Simulation summary

Mg₂Ag₃In in Cmmm, no. 65, (010) face, 6.9 Å thick by LDA → theoretical bandgap 0.00 eV
ordered Hf₀.₅Ti₀.₅WO₄ in Immm, no. 71 by HSE06 → theoretical bandgap 0.00 eV
Ir₂B₃ in P6₃/mmc, no. 194, (101̄0) face, 5.4 Å thick by HSE06 → theoretical bandgap 0.00 eV
Rb₃HCl₂ in P3̄m1, no. 164, (101̄0) face, 11.7 Å thick by PBEsol → theoretical bandgap 2.57 eV
FeCo2B, (010) film, about 10 Å thick, with Pd for the outermost Co by HSE06 → theoretical bandgap 0.00 eV
Al5As2Sb3 in Cm by HSE06 → theoretical bandgap 1.67 eV
InAlP2 in Cm by evGW@r2SCAN → theoretical bandgap 2.06 eV; vs experiment: Al0.5In0.5P (alloy, F-43m): smallest direct gap 2.69 eV (film, 5 K)
CsVSSe2 in P-1 by HSE12 → theoretical bandgap 1.16 eV
Hf₂SnSe₅Te in Cm, no. 8 by rVV10 → theoretical bandgap 0.00 eV
NiAg₂Al₄ in I4mm, no. 107, (100) face, 5.7 Å thick by HSE06 → theoretical bandgap 0.00 eV
Y₄SnTe₄ in C2/m, no. 12, (010) face, 4.3 Å thick by HSE06 → theoretical bandgap 0.89 eV
Pb₆S₅Te in C2/m, no. 12 by sX-LDA → theoretical bandgap 0.55 eV
CuBiS₂ in Fdd2, no. 43, (100) face, 3.8 Å thick by vdW-DF3-opt1 → theoretical bandgap 1.24 eV; vs experiment: bulk CuBiS2 (Pnma): band gap 1.65 eV (approximate value)
Ge₆SiC in Cm, no. 8 by PBEsol → theoretical bandgap 0.00 eV
KNa₂ in P6₃/mmc, no. 194, (101̄0) face, 6.3 Å thick by PBEsol → theoretical bandgap 0.00 eV
SrRuIrSi2 in I-4m2, (100) surface, 10.4 Å film by HSEsol → theoretical bandgap 0.00 eV